## CaAgSe$_{2}$ (P4/mmm, #123)
PBEsol results
near-Fermi-level density of states (DOS, window half-width ≈ 0.2 eV): 0.360 states/eV per atom
mean Fermi speed: 6.333 10⁵ m/s

## W$_{3}$Mo$_{2}$Ru$_{3}$ (Pm, #6), P = 10 GPa
PBEsol results
near-Fermi-level density of states (DOS, window half-width ≈ 0.2 eV): 0.961 states/eV per atom

## PtPd$_{3}$P (C2/m, #12), (001) biaxial strain, ε = -1%
HSE06 results
near-Fermi-level density of states (DOS, window half-width ≈ 0.2 eV): 0.271 states/eV per atom

## Ca$_{8}$Ir (Fm$\bar{3}$m, #225)
HSE06 results
remark: doubtful
near-Fermi-level density of states (DOS, window half-width ≈ 0.2 eV): 0.568 states/eV per atom

## Ca$_{3}$Ga$_{4}$Si$_{2}$ (C2/m, #12), uniaxial ε_[100] = +2%, ε$_{⊥}$ = 0
LDA results
near-Fermi-level density of states (DOS, window half-width ≈ 0.2 eV): 0.301 states/eV per atom

## Ti6Bi2P (P-62m)
LDA results
near-Fermi-level density of states (DOS, window half-width ≈ 0.2 eV): 1.028 states/eV per atom

## TiPd2 (I4/mmm)
LDA results
near-Fermi-level density of states (DOS, window half-width ≈ 0.2 eV): 0.717 states/eV per atom
mean Fermi speed: 3.190 10⁵ m/s

## Ni$_{7}$GeAs$_{2}$ (I4/mmm, #139)
PBEsol results
near-Fermi-level density of states (DOS, window half-width ≈ 0.2 eV): 0.447 states/eV per atom

## ZrTe (P-6m2), -3% uniaxial strain along [1-100]
r2SCAN results
near-Fermi-level density of states (DOS, window half-width ≈ 0.2 eV): 0.128 states/eV per atom
strain-induced change in total energy: 7.052 meV/atom
uniaxial stress (tension positive): -3.200 GPa

## TeSe (P6$_{3}$mc, #186)
r2SCAN-L results
near-Fermi-level density of states (DOS, window half-width ≈ 0.2 eV): 0.370 states/eV per atom
mean Fermi speed: 2.782 10⁵ m/s
total energy with respect to the P1 structure: 358.8 meV/atom

## Pt$_{3}$NiZn (Cmcm, #63), ferromagnetic
r2SCAN results
near-Fermi-level density of states (DOS, window half-width ≈ 0.2 eV): 0.573 states/eV per atom
degree of spin polarisation around E$_{F}$: -39.46 %
maximum site-projected spin moment: 0.976 μ_B

## HfTaNb (P3m1)
HSE06 results
near-Fermi-level density of states (DOS, window half-width ≈ 0.2 eV): 0.900 states/eV per atom
mean Fermi speed: 4.301 10⁵ m/s

## Fe3Si (Fm-3m), -3% uniaxial strain along [111]
r2SCAN results
near-Fermi-level density of states (DOS, window half-width ≈ 0.2 eV): 0.703 states/eV per atom
mean Fermi speed: 4.035 10⁵ m/s
degree of spin polarisation around E$_{F}$: -38.37 %
maximum site-projected spin moment: 2.646 μ_B
experiment: unstrained Fe3Si (DO3 ordered, Fm-3m): ordered moment = 1.35 μB (for Fe, polarized neutron diffraction)

## VPt$_{8}$ (I4/mmm, #139)
LDA results
near-Fermi-level density of states (DOS, window half-width ≈ 0.2 eV): 1.024 states/eV per atom

## RhNiP (P4/nmm)
PBEsol results
near-Fermi-level density of states (DOS, window half-width ≈ 0.2 eV): 0.135 states/eV per atom
isotropic shear modulus μ (Hill approximation): 92.50 GPa
Hill-averaged Young's modulus: 247.2 GPa
elastic stiffness c11: 325.3 GPa
elastic stiffness c12: 198.1 GPa
elastic stiffness c13: 196.1 GPa

## Pt$_{6}$GaGe (I$\bar{4}$2m, #121), (001) biaxial strain, ε = -1.6%
PBEsol+SOC results
near-Fermi-level density of states (DOS, window half-width ≈ 0.2 eV): 0.621 states/eV per atom

## Ga$_{2}$Bi$_{2}$Te$_{5}$ (P$\bar{3}$m1, #164)
r2SCAN+rVV10 results
near-Fermi-level density of states (DOS, window half-width ≈ 0.2 eV): 0.333 states/eV per atom

## Mn$_{4}$FePtPd$_{4}$ (P4mm, #99)
r2SCAN results
remark: not the ground state
near-Fermi-level density of states (DOS, window half-width ≈ 0.2 eV): 0.375 states/eV per atom
degree of spin polarisation around E$_{F}$: -36.69 %
maximum site-projected spin moment: 4.250 μ_B

## InPSTe$_{2}$ (Imm2, #44)
HSE06 results
remark: doubtful
near-Fermi-level density of states (DOS, window half-width ≈ 0.2 eV): 0.286 states/eV per atom

## PbSiAs$_{2}$ (I$\bar{4}$2d, #122), in the CdSiAs$_{2}$ lattice
PBEsol results
near-Fermi-level density of states (DOS, window half-width ≈ 0.2 eV): 0.294 states/eV per atom

## TiTaSe$_{4}$ (C2/m, #12)
rev-vdW-DF2 results
near-Fermi-level density of states (DOS, window half-width ≈ 0.2 eV): 0.468 states/eV per atom

## Rh$_{7}$Sn$_{3}$ (C2/m, #12), P = 9 GPa
revTPSS results
near-Fermi-level density of states (DOS, window half-width ≈ 0.2 eV): 0.574 states/eV per atom

## Ru$_{3}$Rh (Pmm2, #25)
PBEsol results
near-Fermi-level density of states (DOS, window half-width ≈ 0.2 eV): 0.870 states/eV per atom
mean Fermi speed: 5.171 10⁵ m/s

## PdPt6 (R-3m)
r2SCAN results
near-Fermi-level density of states (DOS, window half-width ≈ 0.2 eV): 0.888 states/eV per atom

## CaCu$_{4}$In (F$\bar{4}$3m, #216), (110) biaxial strain, ε = +1%
r2SCAN results
near-Fermi-level density of states (DOS, window half-width ≈ 0.2 eV): 0.435 states/eV per atom
strain-induced change in total energy: 1.443 meV/atom
direction-averaged in-plane stress σ$_{ip}$ (positive for tension): 1.635 GPa

## HfTaSeTe$_{3}$ (Pm, #6)
LDA results
near-Fermi-level density of states (DOS, window half-width ≈ 0.2 eV): 0.489 states/eV per atom

## Zn$_{2}$SSe (I4$_{1}$/amd, #141)
r2SCAN results
near-Fermi-level density of states (DOS, window half-width ≈ 0.2 eV): 0.204 states/eV per atom

## LiScInAl (Pmmm)
vdW-DF results
near-Fermi-level density of states (DOS, window half-width ≈ 0.2 eV): 0.394 states/eV per atom
mean Fermi speed: 6.115 10⁵ m/s

## Ge$_{5}$MoRh$_{4}$ (P4/mmm, #123)
SCAN results
near-Fermi-level density of states (DOS, window half-width ≈ 0.2 eV): 0.614 states/eV per atom

## Sc$_{5}$Cu$_{4}$Al (P4/mmm, #123), +3% uniaxial strain parallel to [100]
HSE06 results
near-Fermi-level density of states (DOS, window half-width ≈ 0.2 eV): 0.546 states/eV per atom
strain-induced change in total energy: 4.038 meV/atom
uniaxial stress (tension positive): 2.293 GPa

## RuCu$_{3}$Al$_{5}$ (I$\bar{4}$m2, #119)
PBEsol results
near-Fermi-level density of states (DOS, window half-width ≈ 0.2 eV): 0.466 states/eV per atom

## FeRh$_{2}$Al (P4/mmm, #123)
PBEsol+SOC results
near-Fermi-level density of states (DOS, window half-width ≈ 0.2 eV): 0.665 states/eV per atom
maximum site-projected spin moment: 3.123 μ_B
max. abs. orbital moment on a single atom: 0.047 μ_B